Computed values

crystal; space group; system; functional; remark; theoretical Eg [eV]; measured
BaSrScBiO6; #146; -; PBEsol; -; 1.99; -
TaRh4Al5; P4/mmm; (110) surface, 6.2 Å film; HSE06; -; 0.00; -
BaMg2Ti2O7; #35; -; r2SCANh; -; 2.15; -
AuCu2; #139; (110) surface, 6.5 Å film; HISS+SOC; -; 0.00; -
KH2NiPO5; #31; (100) surface, 5.5 Å film; HSE06; -; 4.31; -
Sr5CaO6; #12; (010) surface, 16.1 Å film; HSE12; -; 3.13; -
ScInS3; #11; -; HSEsol; -; 2.72; -
HoNi2Ge2; #139; -; HSEsol; not the ground state; 0.00; -
MgNbPt2; P4/mmm; (110) surface, 4.0 Å film; r2SCAN+SOC; -; 0.00; -
LaPd2Ga; #194; (10-10) surface, 7.6 Å film; r2SCAN; -; 0.00; -
MgMnAu2; #123; (110) surface, 4.5 Å film; PBEsol; -; 0.00; -
Ti2NbVO8; #44; (010) surface, 9.8 Å film; PBEsol; -; 0.00; -
SmNbO4; C2/c; (110) surface, 9.7 Å film; PBEsol; -; 0.00; bulk SmNbO4 (monoclinic fergusonite, C2/c): band gap 4.95 eV (powder, UV-vis diffuse reflectance)
W2RuNi; -; (100)-oriented film, about 8 Å thick ({110} on the underlying tetragonal axes), with Rh for the outermost Ni; r2SCAN; -; 0.00; -
Co7Ga3; #12; -; HSE06; -; 0.00; -
Y3Au2Ga; #123; (110) surface, 10.0 Å film; HSE06; -; 0.00; -